Calculated properties

compound  space group  case  method  result  experiment
SrPdO2  Cmme  -  r2SCAN  permittivity at 633 nm (ε1) 2.4; permittivity at 633 nm (ε2) 2.8  -
pyrite-type Ir3Te8  R-3  -  r2SCAN+rVV10  permittivity at 633 nm (ε1) 17; permittivity at 633 nm (ε2) 19  -
NbVAl2  I4/mmm  -  r2SCAN  colour CIELAB (L*) 77; colour CIELAB (a*) 3; colour CIELAB (b*) 1; colour CIELAB (C*) 3  -
FrCmS2  R-3m  -  r2SCAN+rVV10 shifted to the HSE06 gap  refractive index at 589 nm (across c) 2.42; refractive index at 589 nm (along c) 2.32  -
MnPd5Ga  P4/mmm  -  r2SCAN  states at the Fermi level per eV per atom of its element (Mn 3d) 0.23; states at the Fermi level per eV per atom of its element (Pd 4d) 0.38; states at the Fermi level per eV per atom of its element (Ga 4s) 0.074; states at the Fermi level per eV per atom of its element (Ga 4p) 0.31  -
CrFe2PtN  P4/mmm  -  r2SCAN  colour CIELAB (L*) 80; colour CIELAB (a*) 0.00; colour CIELAB (b*) 6; colour CIELAB (C*) 6  -
SrYAgS3  Cmcm  -  r2SCAN + spin-orbit coupling  valence spin splitting 0.00 meV; valence spin splitting coefficient α 0.00 eV Å; conduction spin splitting 0.00 meV; conduction spin splitting coefficient α 0.00 eV Å  -
K2AgNbS4  Fddd  -  HSE06  calculated least direct gap 2.69 eV; calculated band gap with spin-orbit coupling 2.51 eV  -
CsBiGeI6  P312  -  r2SCAN+rVV10  distance to the next valence band 0.39 eV  -
La5ZnTe4  I4/m  -  r2SCAN+rVV10  electrons per atom (filled shells, La 5d) 2.3; band centre from the Fermi level (filled shells, La 5d) -2.37 eV; electrons per atom (filled shells, La 4f) 0.2; band centre from the Fermi level (filled shells, La 4f) -2.10 eV; electrons per atom (filled shells, Zn 3d) 9.9; band centre from the Fermi level (filled shells, Zn 3d) -6.92 eV  -
Sr3Mn2IrO9  P-3m1  -  r2SCAN+U  resistivity times mean free path along worst axis 71.2 ×10⁻¹⁶ Ω m²; spin polarisation of current 100 %  -
NiAs-type chromium antimonide  P6_3/mmc  -  r2SCAN  volume 20.9 Å³ per atom  volume 19.88 Å³/atom (diffraction)
EuIBr  Pnma  -  r2SCAN+rVV10  band centre from the valence band top (filled shells, Br 4p) -4.53 eV  -
C36H38N4O2  C2  -  r2SCAN  r2SCAN gap without the coupling 2.75 eV  -
LaCu3O4  Pm-3n  -  r2SCAN  density 6.89 g/cm³  -
ferric phosphate (FePO4)  P-1  -  r2SCAN+U  energy above hull 0.0 meV/atom; density 3.21 g/cm³  FePO4 (phase not stated): density 3.04 g/cm³
La3CuIn3Ge2  P-62m  -  r2SCAN  mean Bader basin volume (La) 23.8 Å³; mean Bader basin volume (Cu) 18.4 Å³; mean Bader basin volume (In) 25.6 Å³; mean Bader basin volume (Ge) 28.4 Å³  -
Mg3Ir5Si2  P4/mbm  -  r2SCAN  states at Fermi level with spin-orbit coupling 0.31 per eV per atom; cohesive energy with spin-orbit coupling 5.16 eV/atom  -
K2NaGaSb2  Ibam  -  r2SCAN+rVV10  mean Bader charge (K) 0.76 e; mean Bader charge (Na) 0.78 e; mean Bader charge (Ga) 0.29 e; mean Bader charge (Sb) -1.29 e  -
Ba2Mg4GeSi3  P-4m2  -  r2SCAN  formation energy -0.38 eV per atom  -
Mn2Ti3O8  C2/m  -  r2SCAN+U  bulk over shear modulus 3.91; longitudinal sound speed 6.97 km/s; transverse sound speed 3.04 km/s; mean sound speed 3.43 km/s; Debye temperature 455 K; minimum lattice thermal conductivity 1.4 W/(m K)  -
TiTa3Mo  Cm  -  r2SCAN  field gradient Vzz (Ti) -1.05 ×10²¹ V/m²; field gradient's asymmetry (Ti) 0.49; quadrupole coupling size (Ti) 6.26 MHz; highest NQR line (Ti) 1.31 MHz; field gradient Vzz (Mo) 1.84 ×10²¹ V/m²; field gradient's asymmetry (Mo) 0.98  -
Y6PtZn5  Cmmm  -  r2SCAN  states at the Fermi level per eV per atom of its element (Y 4d) 0.97; states at the Fermi level per eV per atom of its element (Pt 5d) 0.12; states at the Fermi level per eV per atom of its element (Zn 3d) 0.015  -
Ti3VIr2  Pmmm  193Ir Mössbauer spectrum  r2SCAN  isomer shift against Ir metal (Ir) 1.45 mm/s  -
WCr2Ni9  P4/mmm  -  r2SCAN  magnetisation 0.54 T; spin polarisation at Fermi level 90 %  -
LaMo2O7F  P2/c  -  r2SCAN  bulk over shear modulus 2.57; longitudinal sound speed 4.78 km/s; transverse sound speed 2.42 km/s; mean sound speed 2.71 km/s; Debye temperature 317 K; minimum lattice thermal conductivity 0.83 W/(m K)  -
FeNiRhIr  Pmm2  -  r2SCAN  resistivity times mean free path along worst axis 12.7 ×10⁻¹⁶ Ω m²  -
Sr3Au3Ge2  Cmcm  -  r2SCAN  states at Fermi level with spin-orbit coupling 0.31 per eV per atom  -
K2(NO2)(NO3)  P1  -  r2SCAN + spin-orbit coupling  r2SCAN gap with the coupling 2.90 eV  -
boron nitride (BN)  P-6m2  -  r2SCAN+rVV10  gap slope with pressure -13.4 meV/GPa; calculated gap slope with log volume 0.48 eV; calculated least direct gap slope with log volume 1.49 eV; hydrostatic bulk modulus 35.7 GPa  BN (P63/mmc): pressure slope of the gap -36 meV/GPa (for the indirect gap, from the optical absorption edge); BN (zinc blende, F-43m): bulk modulus 395 GPa (single crystal, 295 K, x-ray diffraction in diamond anvil cell)
Y5Mg  C2/m  -  r2SCAN  volume 31.5 Å³ per atom  -
K4MnAs2S8  P2/c  -  r2SCAN+rVV10  mean Bader basin volume (K) 21.4 Å³; mean Bader basin volume (Mn) 12.3 Å³; mean Bader basin volume (As) 14.2 Å³; mean Bader basin volume (S) 33.2 Å³  -